DFT results

CuGaSe2 [P-4m2] | r²SCAN | average volume per atom 22 Å³/atom; vs experimental value: CuGaSe2 (I-42d): volume = 21.76 Å³/atom (293 K, diffraction)
tetragonal CuAgAu2 [No. 123] | GGA-PBEsol | average volume per atom 15 Å³/atom
tetragonal Li2RbCsS2 [No. 99] | SG4 | average volume per atom 24 Å³/atom
Y2CrN [R-3m], +1.5% biaxial strain in the (0001) plane | r²SCAN | average volume per atom 21 Å³/atom
Ca5Cu [P4/mmm] | GGA-PBEsol | average volume per atom 33 Å³/atom
rhombohedral Zn2HgMg2O5 [No. 160], external pressure of 12 GPa | CHGNet 0.3.0+D3(BJ) (machine-learned potential) | average volume per atom 12 Å³/atom
rhombohedral Ga3B2As5 [No. 160] | r²SCAN | average volume per atom 19 Å³/atom
TiMo7 [P4/mmm], -1% biaxial strain in the (001) plane | HISS | average volume per atom 15 Å³/atom
trigonal La2N [No. 164] | WC | average volume per atom 25 Å³/atom
hexagonal Sc2RbCsO4 [No. 187] | MACE-MPA-0 (machine-learned potential) | average volume per atom 16 Å³/atom
tetragonal Pt2MgYSb2 [No. 115] | TM | average volume per atom 22 Å³/atom
monoclinic HgZnCd2Te4 [No. 6] | OFR2 | average volume per atom 33 Å³/atom